InGaMgO4 (No. 160), +0.8% biaxial strain in the (0001) plane by optB88-vdW → electron effective mass 0.23 mₑ
GeSc2HfO6 (No. 187), on the lattice of CdSc2HfO6 by hybrid DFT (HSE06) (remark: doubtful) → calculated E_gap 0.32 eV
Ba2LuBiO6 (R-3) by hybrid DFT (HSE06) → heat of formation -2.51 eV per atom
Al7Sb5As2 (R3m), +1% biaxial strain in the (0001) plane by PET-OMAD-S (machine-learned potential) → volume per atom 27.7 Å³/atom
Mn2Co3Pt2Ni (No. 119) by PET-OMat-S (machine-learned potential) → bulk modulus K 231 GPa
ordered In0.125Ga0.875Te0.25Se0.75 (No. 156), +1.6% biaxial strain in the (0001) plane by HSE06+D3 → calculated min. direct gap 0.832 eV, strain energy per atom 4.060 meV atom⁻¹, ⟨σ_∥⟩ (tension positive) 1.482 GPa
Ca3WO6 (P21/c), +1.5% biaxial strain in the (100) plane by DFT (PBEsol) → volume per atom 13.0 Å³/atom [experiment: unstrained Ca3WO6 (P21/c): volume = 12.91 Å³/atom (diffraction)]
InBr (No. 63), -1.5% biaxial strain in the (010) plane by AM05 (remark: without LO-TO splitting) → highest optical phonon frequency at Γ 89 cm^-1
Ti3MoRu2 (No. 123) by DFT (r2SCAN) → bulk modulus K 212 GPa
ordered Ga0.5Al0.5N (No. 156), P3m1 order with 50% unlike pairs by DFT (r2SCAN) → a-axis length 3.145 Å, c lattice constant 20.39 Å, mass density 4.742 g/cm^3, mean distance to the closest neighbouring atom 1.906 Å
In2BP2As (No. 8) by DFT (PBEsol) → heat of formation -0.02 eV per atom
SrLaZn2Si2 (No. 164) by sX-LDA → electronic DOS in a window of about ±0.2 eV centered on the Fermi energy 0.396 states/eV per atom
W2IrRh3Al2 (No. 63) by DFT (PBEsol) → volume per atom 13.8 Å³/atom
Hf3PtS8 (No. 164) by N12-SX → electron effective mass 0.60 mₑ
RuNi3Co2 (No. 156) by DFT (r2SCAN) → volume per atom 11.3 Å³/atom
MnZn (No. 123) by r2SCAN-L → magnetic moment per atom 1.60 Bohr magnetons per atom
C14H12F12I2N2 (No. 2), at 4 GPa by HSE06+D3(BJ) (remark: doubtful) → orientationally averaged effective hole mass (harmonic average) 3.534 mₑ
ThFe2Si2 (I4/mmm), -3.6% uniaxial strain along [100] by DFT (r2SCAN) → c lattice constant 9.671 Å, mass density 8.655 g/cm^3, mean distance to the closest neighbouring atom 2.405 Å, distance from iron to the closest atom in its first coordination shell 2.241 Å, d_max from Fe to its first coordination shell 2.278 Å, strain averaged over the two transverse directions 1.165 % [experiment: unstrained ThFe2Si2 (I4/mmm): a = 4.038, c = 9.82 Å (diffraction)]
Ga4Al3As3Sb4 (No. 160) by DFT (LDA) → calculated E_gap 0.00 eV
InGeBi (No. 62), on the lattice of InSnBi by TM → calculated E_gap 0.00 eV
NiSe2 (R-3m) by r2SCAN-L → electronic DOS in a window of about ±0.2 eV centered on the Fermi energy 0.624 states/eV per atom, mean carrier speed at the Fermi energy 3.505 10⁵ m/s
MgCu2F8 (I422) by DFT (r2SCAN) → heat of formation -2.10 eV per atom
Rb2BaZn2S4 (P-1), P-1 order with 25% unlike pairs by BLYP (remark: doubtful: it includes the strain energy of another functional's geometry) → heat of formation -1.31 eV per atom
NbV7B8 (C2), +3% biaxial strain in the (001) plane, other dimensions held by DFT (r2SCAN) → mean distance to the closest neighbouring atom 2.044 Å, distance from niobium to the closest atom in its first coordination shell 2.297 Å, d_max from Nb to its first coordination shell 2.465 Å